DFT results

* MgBeP in P-62m: a learned potential, on a structure that the potential relaxed and DFT didn't V_MLIP (MLIP-relaxed geometry, not DFT-relaxed) 13.76 A^3/atom, E_f (MLIP energy and geometry, not DFT-relaxed) -0.146 eV atom⁻¹, MLP-predicted formation energy with respect to competing phases for a structure relaxed by the MLP only, without DFT 444 meV per atom
* HgAu2Se2 in C2/m: a learned potential, on a structure that the potential relaxed and DFT didn't V_MLIP (MLIP-relaxed geometry, not DFT-relaxed) 24.39 A^3/atom, E_f (MLIP energy and geometry, not DFT-relaxed) -0.070 eV atom⁻¹, MLP-predicted formation energy with respect to competing phases for a structure relaxed by the MLP only, without DFT 47 meV per atom
* Cu2VPN4 in I-4: a learned potential, on a structure that the potential relaxed and DFT didn't V_MLIP (MLIP-relaxed geometry, not DFT-relaxed) 10.26 A^3/atom, E_f (MLIP energy and geometry, not DFT-relaxed) -0.262 eV atom⁻¹, MLP-predicted formation energy with respect to competing phases for a structure relaxed by the MLP only, without DFT 171 meV per atom
* Cu4SiSbP7 in P-1: a learned potential, on a structure that the potential relaxed and DFT didn't V_MLIP (MLIP-relaxed geometry, not DFT-relaxed) 17.23 A^3/atom, E_f (MLIP energy and geometry, not DFT-relaxed) -0.094 eV atom⁻¹, MLP-predicted formation energy with respect to competing phases for a structure relaxed by the MLP only, without DFT 66 meV per atom
* GaAlS2 in C2/c: a learned potential, on a structure that the potential relaxed and DFT didn't V_MLIP (MLIP-relaxed geometry, not DFT-relaxed) 21.26 A^3/atom, E_f (MLIP energy and geometry, not DFT-relaxed) -0.923 eV atom⁻¹, MLP-predicted formation energy with respect to competing phases for a structure relaxed by the MLP only, without DFT 107 meV per atom
* Li2Mn2O5 in P-1: a learned potential, on a structure that the potential relaxed and DFT didn't V_MLIP (MLIP-relaxed geometry, not DFT-relaxed) 9.41 A^3/atom, E_f (MLIP energy and geometry, not DFT-relaxed) -2.057 eV atom⁻¹, MLP-predicted formation energy with respect to competing phases for a structure relaxed by the MLP only, without DFT 52 meV per atom
* LiNbN2 in Pnma: a learned potential, on a structure that the potential relaxed and DFT didn't V_MLIP (MLIP-relaxed geometry, not DFT-relaxed) 11.65 A^3/atom, E_f (MLIP energy and geometry, not DFT-relaxed) -0.968 eV atom⁻¹, MLP-predicted formation energy with respect to competing phases for a structure relaxed by the MLP only, without DFT 34 meV per atom
* MnFeAsO5 in C2/c: a learned potential, on a structure that the potential relaxed and DFT didn't V_MLIP (MLIP-relaxed geometry, not DFT-relaxed) 12.03 A^3/atom, E_f (MLIP energy and geometry, not DFT-relaxed) -1.760 eV atom⁻¹, MLP-predicted formation energy with respect to competing phases for a structure relaxed by the MLP only, without DFT 41 meV per atom
* RbKTl4S3 in Cm: a learned potential, on a structure that the potential relaxed and DFT didn't V_MLIP (MLIP-relaxed geometry, not DFT-relaxed) 30.52 A^3/atom, E_f (MLIP energy and geometry, not DFT-relaxed) -0.630 eV atom⁻¹, MLP-predicted formation energy with respect to competing phases for a structure relaxed by the MLP only, without DFT 21 meV per atom
* MgTiN2 in P6_3/mmc: a learned potential, on a structure that the potential relaxed and DFT didn't V_MLIP (MLIP-relaxed geometry, not DFT-relaxed) 9.84 A^3/atom, E_f (MLIP energy and geometry, not DFT-relaxed) -1.341 eV atom⁻¹, MLP-predicted formation energy with respect to competing phases for a structure relaxed by the MLP only, without DFT 91 meV per atom
* Li2BaSi4 in I-42m: a learned potential, on a structure that the potential relaxed and DFT didn't V_MLIP (MLIP-relaxed geometry, not DFT-relaxed) 22.91 A^3/atom, E_f (MLIP energy and geometry, not DFT-relaxed) -0.157 eV atom⁻¹, MLP-predicted formation energy with respect to competing phases for a structure relaxed by the MLP only, without DFT 151 meV per atom
* BaMnGe in Imm2: a learned potential, on a structure that the potential relaxed and DFT didn't V_MLIP (MLIP-relaxed geometry, not DFT-relaxed) 29.85 A^3/atom, E_f (MLIP energy and geometry, not DFT-relaxed) -0.318 eV atom⁻¹, MLP-predicted formation energy with respect to competing phases for a structure relaxed by the MLP only, without DFT 136 meV per atom [observed: BaMnGe (P4/nmm): volume = 26.93 Å³/atom (diffraction)]
* K2MnP in P4/nmm: a learned potential, on a structure that the potential relaxed and DFT didn't V_MLIP (MLIP-relaxed geometry, not DFT-relaxed) 37.37 A^3/atom, E_f (MLIP energy and geometry, not DFT-relaxed) -0.374 eV atom⁻¹, MLP-predicted formation energy with respect to competing phases for a structure relaxed by the MLP only, without DFT 3 meV per atom